compound; space group; method; remark; result; experimental value
Ba3Ho2P4S16; Pbcn; vdW-DF3-opt2; 4f levels left out; calculated band gap 2.22 eV; -
Tl2SnS3; C2/m; r2SCAN; -; energy required to separate the solid into free neutral atoms 3.22 eV atom⁻¹; -
Ca1 N1 O2 Ta1; Pmc2_1, No. 26; RPBE; -; formation energy per atom -2.22 eV atom⁻¹; -
α-Sr3(PO4)2; R-3m, No. 166; r2SCAN; -; incompressibility 96 GPa; bulk modulus = 89.5 GPa (powder, room-temperature synchrotron XRD in multianvil press to 20 GPa)
In3 Pd2; P-3m1, No. 164; r2SCAN; -; formation energy per atom -0.55 eV atom⁻¹; formation enthalpy = -276.2 kJ/mol (powder, 320 K, liquid-tin solution calorimetry)
Cu1 H1; P6_3mc, No. 186; PBE0; -; "C33 156 GPa; C44 39.9 GPa; C66 36.8 GPa"; -
As2 Na2 O1 Ti2; I4/mmm, No. 139; vdW-DF-cx; -; atomic volume 17.8 Å^3/atom; -
Heusler Co2TiSi; -; revPBE+D3; -; magnetic moment per atom 0.50 μB per atom; saturation moment per atom = 0.49 μB (L2_1 Heusler, 5 K, SQUID magnetometry)